Calculated properties

According to r2SCAN+rVV10, Hf10CuGa2Sb5 [Cm] has a volume of 20 Å³/atom.
According to r2SCAN+rVV10, YBr2 [I4/mmm, no. 139] has a volume of 27 Å³/atom.
According to r2SCAN+rVV10, GaCsS2-mC16 has a volume of 30 Å³/atom. As measured, it has a volume of 30.83 Å³/atom (diffraction).
At the r2SCAN+rVV10 level, ScMg2CuTe4 [I-42m, no. 121] shows a volume of 32 Å³/atom.
According to DFT-r2SCAN, Cu3Ge2Sb [P6_3/mmc, no. 194] has a volume of 17 Å³/atom.
At the DFT-r2SCAN level, Re5Mo3Zr4 [P-6m2, no. 187] shows a volume of 18 Å³/atom.
At the DFT-r2SCAN level, LiMgAg6 [Fm-3m] shows a volume of 17 Å³/atom.
According to DFT-r2SCAN, Ir5Co2Fe14Ta19Zr2Sr8Ge5Sb16S8 [Imm2, no. 44] has a volume of 19 Å³/atom.
According to r2SCAN+rVV10, GaTe [P-3m1, no. 164] has a volume of 30 Å³/atom. In the lab, GaTe (C2/m) shows a volume of 29.94 Å³/atom (diffraction).
At the DFT-r2SCAN level, BeLaSi [P6_3/mmc, no. 194] shows a volume of 21 Å³/atom.
At the DFT-HSE06 level, CuBSe2 [Pna21] shows a volume of 17 Å³/atom.
According to DFT-r2SCAN, SrMnVO5 [Pbam] has a volume of 12 Å³/atom.